Calculations on C4 Mo3 Si2 Ta3 (P-3m1) with DFT-PBE yield an average DOS within approximately ±0.4 eV of the Fermi level of 0.540 states/eV per atom.
With r²SCAN+rVV10, we obtain for a sheet of Ge2 Sb4 Se1 Te7 (Cm) (2 layers) (remark: doubtful) a work function of 5.2 eV.
With MACE-MPA-0 (machine-learned potential), we obtain for Ba1 O2 S1 Ti1 (P4/mmm) (remark: doubtful: the cell and its end members may not have kept one structure) a formation energy referenced to the Pm-3m phases of BaTiO3 and BaTiS3 of 196.4 meV atom⁻¹.
Calculations on a Ba1 Cu1 O3 Sr1(100) slab (Pmmn) (7.4 Å film) with DFT-PBE yield an average DOS within approximately ±0.2 eV of the Fermi level of 0.219 states/eV per atom, a max. atomic spin moment m_s of 0.085 μB and a spin polarization P close to the Fermi level of 21.60 %.
Calculations on the neutral Se(As) defect in As1 Li1 Se2 (C2/m) (32-atom cell) with DFT-PBEsol yield a calculated energy gap between occupied and unoccupied states of 0.000 eV.
Calculations on a C2 Nb1 V1(10-10) slab (R-3m) (3.5 Å film) with DFT-PBE yield a surface energy per unit area of 2.6 J/m².
With r²SCAN+rVV10, we obtain for a sheet of In1 Te1 (P6_3/mmc) (1 layer) a calculated minimum direct band gap of 2.048 eV. Experiment gives In1 Te1 (P63/mmc) a band gap of 2.1 eV (film, 1 layer, scanning tunnelling spectroscopy).
With DFT-PBEsol, we obtain for an As1 Cl1 Mg2(11-20) slab (R3m) (10.9 Å film) a surface energy per unit area of 0.0 J/m².
With DFT (r2SCAN), we obtain for the neutral V(Al) defect in Al1 Ga1 O3 (R3c) (40-atom cell) an avg. 1NN radial relaxation around the defect (+ outward, − inward) of 0.172 Å and a maximum displacement of a host atom from its unrelaxed position of 0.340 Å.
Calculations on a sheet of Hf1 S3 Se1 Zr1 with hybrid DFT (HSE06) yield an electron affinity χ of 5.0 eV.
Calculations on the Si(Sn) defect (site 2 of 2) in Hf1 O8 Sn3 (C222) (1 in 12) with DFT (r2SCAN) yield a unit-cell edge length a of 5.598 Å, a cell length b of 10.27 Å, a c-axis length of 5.598 Å, an average distance from the dopant site to its 6 nearest neighbors of 1.855 Å and a change in average atomic volume of -2.466 %.
With rVV10, we obtain for a sheet of AgBP2S6 (C2) (3 layers) an ionization energy of 5.8 eV.